First-principles data

## IrCoIn₂ (space group P4/mmm, #123)
MACE-MPA-0 (machine-learned potential) results
elastic tensor component C44: 81.78 GPa
Poisson's ratio (Hill): 0.344
polycrystalline longitudinal elastic wave velocity v_l: 4.166 km/s
S-wave velocity of the polycrystalline material: 2.033 km/s
Debye temperature (elastic): 268.8 K

## HgMnSeTe (space group P3m1, #156)
SevenNet-0 (machine-learned potential) results
elastic tensor component C44: 8.02 GPa
Poisson's ratio (Hill): 0.401
polycrystalline longitudinal elastic wave velocity v_l: 3.002 km/s
S-wave velocity of the polycrystalline material: 1.222 km/s
Debye temperature (elastic): 130.9 K

## RhSn2 (space group Cmce), -2% uniaxial strain along [100]
r2SCAN results
cell parameter a: 12.06 Å
b-axis length: 6.361 Å
lattice parameter c: 6.358 Å
mass density: 9.268 g/cm³
mean distance to the closest neighbouring atom: 2.750 Å
shortest Rh–X distance (X in the first shell): 2.735 Å
lab value: unstrained RhSn2 (CoGe2 type): density 9.39 g/cm³ (low-temperature form)

## Hf2WS2Se4 (space group P3m1)
rev-vdW-DF2 results
heat of formation: -1.06 eV atom⁻¹

## Mg₄Pd₂GaAl (space group P6̄, #174)
PET-MAD-S 1.6 (machine-learned potential) results
G_H: 41.50 GPa
Hill-averaged Young's modulus: 106.0 GPa
maximum phonon frequency at Γ (simulation cell): 361.3 cm⁻¹
energy relative to the P6̄m2 ordering: -0.998 meV per atom
Poisson's ratio (Hill): 0.278
polycrystalline longitudinal elastic wave velocity v_l: 5.340 km/s

## C₂Cl₄N₃P (space group Cmcm, #63)
LDA results
atomic volume: 17.7 Å³ per atom

## BaPbPCl (space group R3m)
optB88-vdW results
elastic tensor component C13: 19.85 GPa
elastic tensor component C33: 33.71 GPa
elastic tensor component C44: 16.80 GPa
Poisson's ratio (Hill): 0.276
polycrystalline longitudinal elastic wave velocity v_l: 3.072 km/s
S-wave velocity of the polycrystalline material: 1.709 km/s

## Sr3GeO (space group Pnma), +2.4% uniaxial strain along [010]
PBEsol results
atomic volume: 25.6 Å³ per atom
lab value: unstrained Sr3GeO (Pnma): volume 25.73 Å³/atom (diffraction)

## Y2ScAlN4 (space group Pmm2)
PET-OMat-S (machine-learned potential) results
heat of formation: -1.52 eV atom⁻¹

## WFe₂Pt (space group I4̄m2, #119)
PBEsol results
density of states within about 0.2 eV of the Fermi energy: 0.806 states/eV per atom
average Fermi velocity: 3.489 10⁵ m/s
spin polarisation in the vicinity of the Fermi level: -32.32 %
maximum atom-resolved spin moment: 1.962 Bohr magnetons
MAE (positive for easy axis): 0.051 meV per atom
magnetocrystalline anisotropy energy per unit volume (positive values favor an easy axis): 0.628 MJ/m³

## NbGeC₂ (space group P3m1, #156), +1% (0001) biaxial strain
MACE-MPA-0 (machine-learned potential) results
strain energy E_s: 2.331 meV per atom
mean in-plane stress σ_∥ (positive = tensile): 2.772 GPa

## AlBN₂ (space group P4̄m2, #115), +1.5% (110) biaxial strain
HSE06@PBE results
calculated band-gap energy: 3.77 eV

## Sr₂RhCoSi₂ (space group P4̄m2, #115), (001) plane strained biaxially by +3.6%, remaining dimensions unchanged
TM results
density of states within about 0.2 eV of the Fermi energy: 0.683 states/eV per atom

## AlSe₂ (space group P1̄, #2), same cell size and shape as AlS₂
r2SCAN+D3(BJ) results
mean distance to the closest neighbouring atom: 2.320 Å
average distance from the Se site to its first coordination shell: 2.382 Å

## Pd₆AuCu₂Sn₃ (space group Pmmm, #47)
HSE06 results
heat of formation: -0.51 eV atom⁻¹

## CdCuGe₂P₃As (space group P1, #1)
MACE-MPA-0 (machine-learned potential) results
heat of formation: -0.08 eV atom⁻¹